Simulation summary

compound	space group	case	theory	remark	result	lab value
SnGe5Si10	P1, #1	-	HSE06@PBE	-	calculated Eg 0.97 eV	-
copper	Fm-3m, #225	-	DFT-PBE	-	volumetric mass density 8.800 g cm⁻³; nearest-neighbor distance averaged over all atoms 2.569 Å; lattice parameter a 3.633 Å; mean Cu-site bond distance (CN = 12) 2.569 Å	density = 8.96 g/cm³ (cubic, 298 K), a = 3.61 Å (cubic)
Na3As	P63/mmc	-	PBE0	-	calculated Eg 1.41 eV	-
spinel magnesium gallate	Fd-3m, #227	under biaxial strain of +4.5% in the (001) plane, other dimensions fixed	revPBE	-	calculated Eg 2.26 eV	-
γ-lithium orthovanadate	-	+1.5% strain applied along the [001] axis	PET-OMAD-S+D3(BJ) (machine-learned potential)	-	volume per atom 10.4 Å3/atom	unstrained Li3VO4 (Pmn21): volume = 10.65 Å³/atom (diffraction)
WCrS2Se2	P3m1, #156	under biaxial strain of -3% in the (0001) plane, other dimensions fixed	PBE+D3(BJ)	-	strain-induced change in total energy 28.24 meV per atom; average in-plane normal stress (+ tensile, − compressive) -8.791 GPa	-
Nb2ZrMoO8	Pmm2, #25	+1.5% strain applied along the [010] axis	DFT-PBEsol	doubtful: the cells may be in different spin or electronic states, so their differences needn't come from the stated change	net spin moment 0.15 μB per atom	-
tin dioxide	P3221, #154	-	DFT (LDA)	-	volume per atom 14.7 Å3/atom	SnO2 (P42/mnm): volume = 11.92 Å³/atom (diffraction)
Pb2Si	Imm2, #44	+0.75% strain applied along the [100] axis	DFT-PBE	-	volume per atom 35.0 Å3/atom	-
WC-type TaC	P-6m2	-	PBE+SOC	-	volume per atom 11.6 Å3/atom	TaC (Fm-3m): volume = 11.04 Å³/atom (diffraction)
dicopper tin trisulfide	Cm, #8	+2% strain along [100], no Poisson relaxation	SevenNet-l3i5 (machine-learned potential)	-	strain-induced change in total energy 2.375 meV per atom; uniaxial stress (tension positive) 1.825 GPa	-
YSc2In2N5	R3m	-	DFT-PBEsol	-	mh* (harmonic average over directions) 0.407 m0	-
InTi2S4I	P4/mmm, #123	-	DFT-PBE	-	mean density of states in a window of roughly ±0.2 eV centred on EF 0.804 states/eV per atom; isotropic shear modulus μ (Hill approximation) 13.03 GPa; E_VRH 36.12 GPa; C11 76.31 GPa; C12 63.40 GPa; C13 36.82 GPa	-
Hf2SnS3Se3	-	sheet, -3% biaxial strain in its plane	DFT (r2SCAN)	-	electron affinity χ 5.29 eV	-
KLiBi2O6	R32	at 3 GPa	DFT-PBEsol	-	lattice parameter a 5.694 Å; length of lattice vector c 14.12 Å; volumetric mass density 7.038 g cm⁻³; nearest-neighbor distance averaged over all atoms 2.132 Å; shortest K nearest-neighbour distance 2.446 Å; maximum first-shell K–neighbour separation r_max 2.446 Å	-
Co3Ni3Sn4S4	Cm, #8	biaxially strained by +1.6% in the (001) plane	DFT-PBEsol	-	volume per atom 15.6 Å3/atom	-